First-principles data

tausonite (TiSrO3) by AM05 => cell volume per atom 11.9 Å³ per atom; vs expt.: volume = 11.91 Å³/atom (diffraction)
BaSrHfTiO6 [Cm], +1% uniaxial strain along [001] by r2SCAN meta-GGA => computed smallest direct gap 2.917 eV